| formula | symmetry | case | functional | remark | electron affinity [eV] | experiment |
|---|---|---|---|---|---|---|
| zinc-blende gallium phosphide(110) surface | - | 15.4 Å slab | PBE+D4 | - | 4.18 | electron affinity = 3.74 eV ((110) face, photoemission ionisation energy less the band gap) |
| MgTe₃Zn₂(11-20) surface | P3m1, #156 | 4.4 Å slab | HSE06@PBE | - | 2.72 | - |
| GaSSeTl | P3m1, #156 | 2D sheet, 1-layer-thick film | PBEsol+D3 | doubtful | 4.73 | - |
| GeO₈Sn₂Zn₂(100) surface | C2/m, #12 | 10.4 Å slab | GGA-PBEsol | - | 5.33 | - |